{"formula": "Cu3Ti3Sb4", "sg": "R3m", "xc": "the learned potential PET-MAD, at its own relaxed structure and not DFT's", "equilibrium volume predicted by a machine-learned interatomic potential [Å³/atom]": 20.06, "MLIP formation energy (MLIP-relaxed structures) [eV atom⁻¹]": -0.228, "MLIP energy above competing phases (MLIP-relaxed structures) [meV per atom]": 127}
{"formula": "InCo2P2", "sg": "I4/mmm", "xc": "the learned potential PET-OMATPES, at its own relaxed structure and not DFT's", "equilibrium volume predicted by a machine-learned interatomic potential [Å³/atom]": 16.76, "MLIP formation energy (MLIP-relaxed structures) [eV atom⁻¹]": -0.257, "MLIP energy above competing phases (MLIP-relaxed structures) [meV per atom]": 191}
{"formula": "PN (phosphorus mononitride)", "sg": "P213", "xc": "the learned potential PET-MAD, at its own relaxed structure and not DFT's", "equilibrium volume predicted by a machine-learned interatomic potential [Å³/atom]": 11.47, "MLIP formation energy (MLIP-relaxed structures) [eV atom⁻¹]": 0.028, "MLIP energy above competing phases (MLIP-relaxed structures) [meV per atom]": 353}
{"formula": "PdSe", "sg": "P42/mmc", "xc": "the learned potential PET-MAD, at its own relaxed structure and not DFT's", "equilibrium volume predicted by a machine-learned interatomic potential [Å³/atom]": 21.72, "MLIP formation energy (MLIP-relaxed structures) [eV atom⁻¹]": -0.367, "MLIP energy above competing phases (MLIP-relaxed structures) [meV per atom]": 21, "lab value": "PdSe (P42/mbc): volume = 19.50 Å³/atom (153 K, diffraction)"}
{"formula": "CaCu", "sg": "P63/mmc", "xc": "the learned potential PET-MAD, at its own relaxed structure and not DFT's", "equilibrium volume predicted by a machine-learned interatomic potential [Å³/atom]": 24.02, "MLIP formation energy (MLIP-relaxed structures) [eV atom⁻¹]": -0.033, "MLIP energy above competing phases (MLIP-relaxed structures) [meV per atom]": 78}
{"formula": "Sr3B2S6", "sg": "C2/c", "xc": "the learned potential PET-MAD, at its own relaxed structure and not DFT's", "equilibrium volume predicted by a machine-learned interatomic potential [Å³/atom]": 23.62, "MLIP formation energy (MLIP-relaxed structures) [eV atom⁻¹]": -1.601, "MLIP energy above competing phases (MLIP-relaxed structures) [meV per atom]": 25, "lab value": "volume = 23.05 Å³/atom (diffraction)"}
{"formula": "PtSrN2", "sg": "R-3m", "xc": "the learned potential PET-MAD, at its own relaxed structure and not DFT's", "equilibrium volume predicted by a machine-learned interatomic potential [Å³/atom]": 12.86, "MLIP formation energy (MLIP-relaxed structures) [eV atom⁻¹]": -0.170, "MLIP energy above competing phases (MLIP-relaxed structures) [meV per atom]": 426}
{"formula": "VLa6N", "sg": "P4/nmm", "xc": "the learned potential PET-OMATPES, at its own relaxed structure and not DFT's", "equilibrium volume predicted by a machine-learned interatomic potential [Å³/atom]": 30.01, "MLIP formation energy (MLIP-relaxed structures) [eV atom⁻¹]": -0.339, "MLIP energy above competing phases (MLIP-relaxed structures) [meV per atom]": 57}
{"formula": "NiN2O6", "sg": "P-3", "xc": "the learned potential PET-OMATPES, at its own relaxed structure and not DFT's", "equilibrium volume predicted by a machine-learned interatomic potential [Å³/atom]": 10.30, "MLIP formation energy (MLIP-relaxed structures) [eV atom⁻¹]": -0.425, "MLIP energy above competing phases (MLIP-relaxed structures) [meV per atom]": -72, "lab value": "NiN2O6 (phase not stated): formation enthalpy = -415 kJ/mol, or -0.47791 eV/atom (298.15 K); NiN2O6 (Pa-3): volume = 10.85 Å³/atom (diffraction)"}
{"formula": "MoTi2", "sg": "P-3m1", "xc": "the learned potential PET-MAD, at its own relaxed structure and not DFT's", "equilibrium volume predicted by a machine-learned interatomic potential [Å³/atom]": 16.50, "MLIP formation energy (MLIP-relaxed structures) [eV atom⁻¹]": -0.128, "MLIP energy above competing phases (MLIP-relaxed structures) [meV per atom]": 8}
{"formula": "MgBa3O4", "sg": "Cmc21", "xc": "the learned potential PET-MAD, at its own relaxed structure and not DFT's", "equilibrium volume predicted by a machine-learned interatomic potential [Å³/atom]": 18.55, "MLIP formation energy (MLIP-relaxed structures) [eV atom⁻¹]": -2.726, "MLIP energy above competing phases (MLIP-relaxed structures) [meV per atom]": 114}
{"formula": "ZnCrF4", "sg": "P3", "xc": "the learned potential PET-OMATPES, at its own relaxed structure and not DFT's", "equilibrium volume predicted by a machine-learned interatomic potential [Å³/atom]": 11.96, "MLIP formation energy (MLIP-relaxed structures) [eV atom⁻¹]": -2.693, "MLIP energy above competing phases (MLIP-relaxed structures) [meV per atom]": 43}